We ran r2SCAN on InCuSiS₄ in I4̄, tetragonal (-1% biaxial strain in the (001) plane) (remark: without LO-TO splitting) and found that its highest Γ-point phonon frequency is 519 cm-1. When Ge₃SeTe₂ in P3m1, trigonal (+2.4% biaxial strain in the (0001) plane) is calculated with HSE06 (remark: without LO-TO splitting), the highest Γ-point phonon frequency is 184 cm-1. When GaLa₂Te in R3̄m, rhombohedral is calculated with PBEsol (remark: without LO-TO splitting), the highest Γ-point phonon frequency is 159 cm-1. When SnGa₂Rh₂ in P3̄m1, trigonal is calculated with vdW-DF (remark: without LO-TO splitting), the highest Γ-point phonon frequency is 214 cm-1. We ran PBEsol on SnB₂TiO₆ in R3̄, rhombohedral (+1.6% biaxial strain in the (11-20) plane, other dimensions held) (remark: without LO-TO splitting) and found that its highest Γ-point phonon frequency is 1190 cm-1. We ran r2SCAN on K2PdO2 in Cmc21 (remark: without LO-TO splitting) and found that its highest Γ-point phonon frequency is 533 cm-1. We ran PET-OMAD-S (machine-learned potential) on K₃P in P6₃/mmc, hexagonal (remark: without LO-TO splitting) and found that its highest Γ-point phonon frequency is 167 cm-1. We ran MACE-MPA-0+D3(BJ) (machine-learned potential) on In2Ga5N7 in R3m (remark: without LO-TO splitting) and found that its highest Γ-point phonon frequency is 712 cm-1. When Mo₃Ti₅ in Pmm2, orthorhombic is calculated with EAM (force field) (remark: without LO-TO splitting), the highest Γ-point phonon frequency is 309 cm-1. We ran LDA on 1T-TaS₂ (+1.2% biaxial strain in the (0001) plane) (remark: without LO-TO splitting) and found that its highest Γ-point phonon frequency is 377 cm-1. Measurements on unstrained TaS2 (2H, P63/mmc) find a highest zone-centre phonon of 404 cm⁻¹ (single crystal, 300 K, Raman spectroscopy). When Ru₂MoHf₃ in P4/mmm, tetragonal is calculated with PET-OMAD-S (machine-learned potential) (remark: without LO-TO splitting), the highest Γ-point phonon frequency is 220 cm-1. We ran PET-OMAD-S (machine-learned potential) on Ru₂WNbTa₂ in Cmmm, orthorhombic (+3% uniaxial strain along [001], other dimensions held) (remark: without LO-TO splitting) and found that its highest Γ-point phonon frequency is 215 cm-1.